First-principles data

Compound  Space group  Case  experimental value  Method  Remark  Result
beta-Ge3N4  No. 176  +1% (0001) biaxial strain  -  DFT (PBEsol)  -  strain normal to the (0001) plane -0.467 %
orthorhombic O13 Pb4 Sb2 Zr2  No. 44  -2.4% [100] uniaxial strain  -  DFT (PBEsol)  -  electron effective mass 0.35 electron masses
rhombohedral Ge1 P2 Zn1  No. 160  -  -  DFT (PBEsol)  -  density of states within about 0.2 eV of the Fermi level 0.132 states/eV per atom
rhombohedral Fe2 In1 O4  No. 166  ferromagnetic  -  DFT (PBEsol)  doubtful  density of states within about 0.4 eV of the Fermi level 0.519 states/eV per atom; spin polarisation near the Fermi level -59.97 %
tetragonal Ge1 Pd1 Ti1  No. 129  -  -  DFT (r2SCAN)  -  density of states within about 0.2 eV of the Fermi level 0.745 states/eV per atom
Zn3SSe2  P4/nmm  -  -  rev-vdW-DF2  -  volume 21 Å³ per atom
monoclinic Ge1 O6 Si2  No. 5  +2% (001) biaxial strain  -  SevenNet-l3i5 (machine-learned potential)  -  volume 14 Å³ per atom
orthorhombic As1 Co1 Pd1 Sb1  No. 25  -1.2% (001) biaxial strain  -  DFT (PBEsol)  -  density of states within about 0.2 eV of the Fermi level 0.557 states/eV per atom; energy relative to the unstrained cell 2.614 meV/atom; mean in-plane stress, positive in tension -2.037 GPa
monoclinic O6 Sn1 Sr2 Zr1  No. 12  +0.75% (001) biaxial strain  -  HSE06@PBE  -  calculated band gap 5.5 eV
rhombohedral Ba1 O1 Pb1 S1  No. 160  +1% [0001] uniaxial strain  -  RPBE  doubtful  hole mass (harmonic mean over directions) 1.169 m_e
tetragonal Ba1 O6 Pb1 Zr2  No. 123  -  -  DFT (r2SCAN)  -  electron effective mass 0.88 electron masses
Ru2GeO  P-6m2  -  -  WC  -  density of states within about 0.2 eV of the Fermi level 1.036 states/eV per atom
tetragonal Cl4 Pb1 Sr1  No. 129  -  -  r2SCAN+D3(BJ)  -  formation energy -2.0 eV per atom
tetragonal Al5 As1 P4  No. 82  -2% (001) biaxial strain  -  DFT (PBEsol)  -  electron effective mass 0.32 electron masses
trigonal F1 Hg1 Mg1 N1  No. 156  -  -  DFT (PBE)  -  bulk modulus 67 GPa
Al2InGa3As6  P31m  -  -  PBE+D3(BJ)  -  hole mass (harmonic mean over directions) 0.127 m_e
MgZnTe2  P3m1  -2.4% biaxial strain in the (0001) plane  -  DFT (PBEsol)  -  lattice constant a 4.290 Å; lattice constant c 22.26 Å; density 4.843 g/cm³; mean distance to the nearest neighbour 2.658 Å; shortest distance from Mg to its first shell of neighbours 2.716 Å; longest distance from Mg to its first shell of neighbours 2.789 Å
S1 Se1 Ti1  -  atomically thin sheet  -  DFT (PBEsol)  -  formation energy -1.2 eV per atom
L10 NiFe  P4/mmm  +0.75% uniaxial strain along [001]  unstrained NiFe (alloy, Fm-3m): ordered moment = 2.6 μB (for Fe, neutron diffuse scattering)  DFT (PBE)  -  density of states within about 0.2 eV of the Fermi level 0.637 states/eV per atom; mean Fermi velocity 4.647 10⁵ m/s; spin polarisation near the Fermi level -45.50 %; largest spin moment on one atom 2.661 μB; energy relative to the unstrained cell 0.416 meV/atom; uniaxial stress, positive in tension 1.484 GPa
tetragonal O4 Ti1 Zr1  No. 123  -  O4 Ti1 Zr1 (Pbcn): formation enthalpy = -2024.1 kJ/mol (298 K)  SevenNet-l3i5 (machine-learned potential)  -  formation energy -3.0 eV per atom
InGaNSb  P3m1  -  -  optB86b-vdW  -  density of states within about 0.2 eV of the Fermi level 0.258 states/eV per atom
hexagonal Co3 Ge1 Sm2  No. 194  -  -  DFT (PBE)  -  formation energy -0.3 eV per atom
tetragonal C2 Ni3 Ru3 Sc2  No. 115  -  -  DFT (r2SCAN)  -  formation energy -0.3 eV per atom
wurtzite GaP  No. 186  -  GaP (F-43m): bulk modulus = 88.7 GPa  DFT (PBEsol)  -  bulk modulus 87 GPa
monoclinic Ag1 Cu2 Pt1  No. 12  -  -  DFT (PBEsol)  -  density of states within about 0.2 eV of the Fermi level 0.368 states/eV per atom; mean Fermi velocity 7.047 10⁵ m/s; Drude plasma energy (mean over directions) 6.284 eV; resistivity times mean free path, ρλ (mean over directions) 9.819 10⁻¹⁶ Ω m²
trigonal Ag6 Se5 Te1  No. 156  -3% (0001) biaxial strain  -  DFT (PBE)  -  strain normal to the (0001) plane 2.206 %
Cu2O  Pn-3m  +2.25% shear strain between [001] and [110]  -  rigid-ion Morse (force field)  -  energy relative to the unstrained cell 0.405 meV/atom; shear stress 0.446 GPa
S5 Se3 Zr4  -  atomically thin sheet, ε_biax = +0.8% in plane  -  DFT (r2SCAN)  -  hole mass (harmonic mean over directions) 0.242 m_e
orthorhombic Br5 Cs2 Cu2 I1  No. 42  keeping the Cs2Au2Br5I lattice  -  DFT (PBE)  -  electron effective mass 1.01 electron masses
tetragonal Ni3 Pt2 Ru1 Si6  No. 99  -  -  optB88-vdW  -  magnetic moment 0.0 μB per atom
trigonal F1 Ni2 P1  No. 156  -  -  DFT (PBEsol)  -  volume 12 Å³ per atom
cubic Co1 Fe1 Ni2  No. 216  -  -  revPBE  -  magnetic moment 1.4 μB per atom